Simulation summary

PET-MAD-S 1.6 (machine-learned potential) gives HfN2Zr [Pmma] ((010) biaxial strain, ε = -1.2%) an atomic volume of 11.6 Å^3/atom.
PBE+D3(BJ) gives WMo3S8 [Imm2] (-1.5% biaxial strain in the (010) plane) an atomic volume of 16.9 Å^3/atom.
DFT-PBE predicts that C4Ge3Si5 [Pm] ((100) biaxial strain, ε = +1.2%) has an atomic volume of 14.0 Å^3/atom.
DFT-PBEsol predicts that FeTaO2Se2 [Cmmm] (remark: not the ground state) has an atomic volume of 15.7 Å^3/atom.
DFT-r2SCAN predicts that Hf3Nb2O10 [I4/mmm] has an atomic volume of 10.5 Å^3/atom.
PBE+D3 gives AlGaN2 [P3m1] (at 20 GPa) an atomic volume of 10.2 Å^3/atom.
PET-OMat-S (machine-learned potential) gives AsIn2P [Pmn21] an atomic volume of 28.0 Å^3/atom.
DFT-PBE gives ErFe10V2 [Immm] an atomic volume of 12.8 Å^3/atom.
PET-OMat-S (machine-learned potential) gives CoSbS2Te2 [P-6m2] an atomic volume of 25.0 Å^3/atom.
DFT-PBEsol gives AgAl9IrNi [P4mm] an atomic volume of 14.8 Å^3/atom.
DFT (LDA) gives GaGe2SbTe5 [P3m1] an atomic volume of 27.0 Å^3/atom.
GFN1-xTB (tight binding) gives Si11Sn [Cm] an atomic volume of 22.7 Å^3/atom.
PBE+D3(BJ) predicts that SnSeClI [Cm] has an atomic volume of 32.3 Å^3/atom.
EAM (force field) gives Al11NiTa4 [C222] ((001) biaxial strain, ε = -1%) (remark: doubtful: it relaxed to a cell whose proportions differ from the given one's by over 8%) an atomic volume of 17.3 Å^3/atom.
DFT (LDA) gives Ga2AlBN4 [Pm] an atomic volume of 9.4 Å^3/atom.
DFT-r2SCAN predicts that Cs4F12MnNi3 [R-3m] has an atomic volume of 16.1 Å^3/atom.
DFT-PBE gives Cu2GaInO4 [Pmma] (+4.5% uniaxial strain parallel to [001]) an atomic volume of 13.2 Å^3/atom.
DFT-PBEsol predicts that Ga2AlN3 [P63mc] has an atomic volume of 11.1 Å^3/atom.
SevenNet-0 (machine-learned potential) gives GeNi4Pt4Si7 [Pm] ((001) biaxial strain, ε = -2.4%) an atomic volume of 13.8 Å^3/atom.
DFT-r2SCAN predicts that PdCu5Sn6 [P-3m1] has an atomic volume of 18.8 Å^3/atom.
Stillinger-Weber (force field) predicts that Hg2SSe [P-4m2] ((001) biaxial strain, ε = +1%) has an atomic volume of 26.8 Å^3/atom.
DFT-PBEsol gives ScBiFe2O6 [R3] (+4.5% biaxial strain in the (0001) plane) (remark: doubtful: the run may have ended in a false, metastable or unconverged electronic or spin state) an atomic volume of 11.9 Å^3/atom.
DFT (LDA) predicts that Bi3In5 [I4/mcm] (-2% uniaxial strain parallel to [110]) has an atomic volume of 26.9 Å^3/atom.
DFT-PBE predicts that cadmium indium telluride [Fmm2] has an atomic volume of 37.1 Å^3/atom. Experimentally, CdIn2Te4 (I-4) has a volume of 34.10 Å³/atom (diffraction).